DFT results

With a hybrid's calculation of manganese's light (HSE06 ΔSCF on r²SCAN+U's structure, scaled to measurement), we obtain for ZnGeTeO6 (P312) a photon energy of Mn(II) emission of 2.05 eV. When ScAlO3 (Pnma) is measured, the volume is 9.30 Å³/atom (283 K, diffraction). Calculations on ScAlO3 (Pm-3m) with r²SCAN yield a volume of 9 A^3/atom. Calculations on interstitial C in Mg3Te2Se (Cc) with r²SCAN+rVV10 yield a single-atom carbon binding energy in the host of -5.10 eV, a change in cell volume induced by one extra carbon atom of 13.1 Å^3 and a net cell magnetic moment change ΔM for one added C atom of 2 Bohr magnetons. Calculations on CaAcTl2 (Fm-3m, No. 225) with r²SCAN yield a volume of 32 A^3/atom. Experimentally, Sb2Te3 (R-3m) has a density of 6.505 g/cm³ (trigonal) and a cohesive energy of 2.53 eV per atom (heats of formation). With r²SCAN, we obtain for rhombohedral antimony(III) telluride a D_calc of 6.08 g cm⁻³, an energy relative to the most stable decomposition products of -36 meV per atom and an E_coh of 2.51 eV atom⁻¹. Calculations on BaYCuTe3 (Cmcm, No. 63) with a search for surface states (r²SCAN+rVV10) (remark: may differ on a face or cut of like energy) yield a calculated energy depth to which empty surface states extend into the bandgap of 0.00 eV, a calculated extent of occupied surface states into the band gap of 0.00 eV and a calculated energy range of the band gap covered by surface states of 0.00 eV. Calculations on Ti4ZnN2 (P63/mmc) with r²SCAN yield a D_calc of 5.30 g cm⁻³, an energy relative to the most stable decomposition products of 39 meV per atom, an E_coh of 5.51 eV atom⁻¹ and a density of states at the Fermi level of 0.87 per eV per atom. Calculations on BiGeTe3 (P-31m, No. 162) with r²SCAN yield a minimum swap energy ΔE_swap over pairs of unlike atoms of 1.60 eV. As measured, OsAl (Pm-3m) has a formation enthalpy of -77 kJ/mol (powder, direct synthesis calorimetry). Calculations on OsAl (Pm-3m, No. 221) with r²SCAN+rVV10 yield a ΔHf of -0.4 eV atom⁻¹. With r²SCAN+U, we obtain for a neutral Mn vacancy in MnVO4 (C2/c) a total magnetic moment change ΔM upon vacancy formation of 5 Bohr magnetons. Calculations on the (221) surface of LiPdAl2 (Fm-3m) with GGA-PBEsol yield a surface energy per unit area of 1.3 J/m^2. Calculations on Bi3InO6 (R-3, No. 148) with r²SCAN+rVV10 yield a volume of 16 A^3/atom. Calculations on a neutral scandium vacancy in orthorhombic perovskite yttrium scandate with r²SCAN yield a total magnetic moment change ΔM upon vacancy formation of 1 Bohr magnetons. Calculations on RbPrZnSe3(010) surface (Cmcm, No. 63) with r²SCAN yield a surface energy per unit area of 0.2 J/m^2. Calculations on Ca3Se2Cl2 (R-3m, No. 166) with an estimate of Ce³⁺'s light (r²SCAN+U ΔSCF and a learned potential's force constants) yield an estimated ΔE_Stokes(Ce³⁺) of 0.17 eV and an estimated FWHM of each of the two Ce³⁺ emission bands at 300 K of 157 meV. When LiTaO3 (R3c) is measured, the band gap is 4.8 eV. With an optimally tuned hybrid with spin-orbit coupling, we obtain for ferroelectric lithium tantalate a calculated bandgap of 5.9 eV. With r²SCAN, we obtain for Hf6In2N(111) surface (Fm-3m, No. 225) (remark: on (111), next to Hf, at a higher saddle than the lowest, with the bond at 1.08 Å) a transition-state (TS) energy for H2 splitting at the r2SCAN level of -0.46 eV. With r²SCAN+rVV10, we obtain for SrAl2O4 (P21) a bulk modulus B0 of 88 GPa. In the lab, MnCr2O4 (Fd-3m) shows a bulk modulus of 212 GPa (powder, 300 K, synchrotron XRD in helium-loaded diamond-anvil cell). With r²SCAN+U+rVV10, we obtain for manganochromite (manganese chromite) a bulk modulus B0 of 192 GPa. Calculations on a neutral nickel vacancy in Ni2Si3 (P63/mmc, No. 194) with r²SCAN yield a total magnetic moment change ΔM upon vacancy formation of 0.00 Bohr magnetons. Calculations on LuPd2Ge (Pnma) with r²SCAN yield a D_calc of 10.86 g cm⁻³, an energy relative to the most stable decomposition products of -7 meV per atom, an E_coh of 5.01 eV atom⁻¹ and a density of states at the Fermi level of 0.28 per eV per atom. Calculations on Ta2Be3(170) surface (Cmcm, No. 63) with r²SCAN yield a surface energy per unit area of 3.0 J/m^2. With r²SCAN, we obtain for Al4GeO8 (C2/m, No. 12) a ΔHf of -3.0 eV atom⁻¹. Calculations on NbAu3(001) surface (Pmmn, No. 59) with r²SCAN yield a work function Φ of 4.9 eV. With r²SCAN, we obtain for In3AlO6 (R-3) a D_calc of 6.57 g cm⁻³, an energy relative to the most stable decomposition products of 25 meV per atom and an E_coh of 4.96 eV atom⁻¹. Calculations on Zr5GeSb3(11-22) surface (P63/mcm, No. 193) with r²SCAN yield a work function Φ of 3.9 eV. Calculations on Mg2AuGa (Fm-3m, No. 225) with r²SCAN (remark: with spin-orbit coupling) yield an energy relative to the most stable decomposition products of 53 meV per atom. With r²SCAN, we obtain for FeCo5Al4 (R-3m, No. 166) a D_calc of 6.68 g cm⁻³, an energy relative to the most stable decomposition products of 27 meV per atom, an E_coh of 4.72 eV atom⁻¹ and a density of states at the Fermi level of 0.44 per eV per atom. With r²SCAN, we obtain for SrSi2-type barium disilicide(520) surface a surface energy per unit area of 0.8 J/m^2. With QSGW, we obtain for Mg2HgZnS4 (I-42m, No. 121) a minimum direct band gap (QSGW) of 3.90 eV. With r²SCAN, we obtain for InGa2N3 (Cmc21, No. 36) a net spin moment of 0.0 Bohr magnetons per atom. With r²SCAN, we obtain for Ba8Sr8Ga16O39(O2) (P1, No. 1) (ISPIN = 1) a ΔHf of -2.5 eV atom⁻¹.